Compound, Space group, measured, Functional, Modulus of rigidity [GPa], Elastic modulus (E) [GPa]
Cs3Y6Sb2AsTe6, P-31m, -, r2SCAN+rVV10, 25, 62
YTaO4, I41/amd, "YTaO4 (P2/c): Young's modulus = 182 GPa (film, nanoindentation)", DFT (r2SCAN), 45, 122
FeNiSi4, P4/mmm, -, DFT (r2SCAN), 104, 259
ScZr19Sb12N3Br, P312, -, DFT (r2SCAN), 57, 146
Ti2AuN, P4/nmm, -, DFT (r2SCAN), 82, 212
ScMo26, Im-3m, -, DFT (r2SCAN), 121, 314
Mg8Rh4BeB23, Pm, -, DFT (r2SCAN), 126, 308
Yb3LuNiCu3Sn4, Pmc21, -, DFT (r2SCAN), 44, 111
SnSe2, Fd-3m, -, r2SCAN+rVV10, 25, 62
TlAlS2, C2/c, -, r2SCAN+rVV10, 12, 33
Ta2W2As, Imm2, -, DFT (r2SCAN), 101, 266
CsLa2Te2F3, R-3m, -, DFT (r2SCAN), 17, 45
Ca2TiO3, P63/mmc, -, DFT (r2SCAN), 99.5, 240
ordered Zr0.25Ti0.75O2, C222, -, DFT (r2SCAN), 50, 138
CaCu2S2, P-3m1, -, r2SCAN+rVV10, 38, 101
Ca9As2Se6, Cmcm, -, DFT (r2SCAN), 20, 51
Sc2Si, Pnma, -, DFT (r2SCAN), 49, 122
KPt2Hg4, P4/mmm, -, DFT (r2SCAN), 15, 41
Be12CON6, R-3, -, DFT (r2SCAN), 102, 260
SrFeO4, P21/c, -, DFT (r2SCAN), 28, 72
grossite (CaAl4O7), -, -, DFT (r2SCAN), 49, 129
Mg2Hg8SeS9, P-4, -, r2SCAN+rVV10, 14, 40
SiSe2, I-42d, -, DFT (r2SCAN), 17, 42
Na2Ti2SbO3(PO4)3, P-1, -, DFT (r2SCAN), 55, 139